{"formula": "AlB2-type scandium diboride", "case": "sheared by +2.25% between the [11-20] and [1-100] axes", "expt.": "unstrained ScB2 (P6/mmm): band gap 0 eV (a metal, no gap)", "xc": "PBEsol", "theoretical band-gap energy [eV]": 0.00}
{"formula": "silicon", "expt.": "band gap 1.1 eV (diamond structure, 0 K)", "xc": "PBE0@PBE", "theoretical band-gap energy [eV]": 1.72}
{"formula": "cadmium sulphide", "sg": "P63/mmc, No. 194", "expt.": "CdS (hexagonal (greenockite)): band gap 2.42 eV (direct)", "xc": "r2SCAN", "theoretical band-gap energy [eV]": 1.16}
{"formula": "cubic rubidium magnesium fluoride", "xc": "HSE03", "theoretical band-gap energy [eV]": 9.31}
{"formula": "GaScInN3", "sg": "I4mm, No. 107", "xc": "PBE", "theoretical band-gap energy [eV]": 0.89}
{"formula": "Ba2N", "sg": "R-3m", "case": "+2.4% biaxial strain in the (0001) plane, other dimensions held", "expt.": "unstrained Ba2N (R-3m): band gap 0 eV (metallic, no gap)", "xc": "r2SCAN", "theoretical band-gap energy [eV]": 0.00}
{"formula": "lithium oxide", "sg": "Fm-3m, No. 225", "expt.": "band gap 8.0 eV", "xc": "SCAN", "theoretical band-gap energy [eV]": 5.68}
{"formula": "Na2IF", "sg": "P4/mmm, No. 123", "xc": "HSE06@PBE", "theoretical band-gap energy [eV]": 5.06}
{"formula": "silicon carbide", "sg": "P3m1, No. 156", "case": "+1.5% biaxial (0001) strain at constant perpendicular cell length", "expt.": "unstrained SiC (2H, P63mc): band gap 3.3 eV (298 K, indirect, approximate)", "xc": "PBE", "theoretical band-gap energy [eV]": 0.77}
{"formula": "geikielite (magnesium titanate)", "sg": "R-3, No. 148", "expt.": "band gap 3.7 eV (298 K)", "xc": "HSEsol", "theoretical band-gap energy [eV]": 5.19}
{"formula": "NbGa3", "sg": "I4/mmm", "case": "+1.5% biaxial strain in the (001) plane, other dimensions held", "xc": "r2SCAN", "theoretical band-gap energy [eV]": 0.00}
{"formula": "ordered AlP0.75As0.25", "sg": "R3m, No. 160", "xc": "revPBE", "theoretical band-gap energy [eV]": 1.37}
{"formula": "ZnTe", "sg": "F-43m", "case": "-2.4% biaxial strain in the (001) plane", "expt.": "unstrained ZnTe (F-43m): band gap 2.39 eV (2 K)", "xc": "LAK", "theoretical band-gap energy [eV]": 1.82}
{"formula": "rock-salt strontium sulfide", "sg": "Fm-3m, No. 225", "case": "under 8 GPa pressure", "expt.": "SrS (face-centred cubic, Fm-3m) at ambient pressure: band gap 4.3 eV", "xc": "HSE06@PBE", "theoretical band-gap energy [eV]": 3.18}
{"formula": "Nb3Ni", "sg": "Pm-3m", "xc": "LDA", "theoretical band-gap energy [eV]": 0.00}
{"formula": "indium phosphide", "case": "uniaxial [001] strain of -1.5%", "expt.": "unstrained InP (zinc blende, F-43m): band gap 1.34 eV (300 K)", "xc": "GW (G0W0 from LDA)", "theoretical band-gap energy [eV]": 1.21}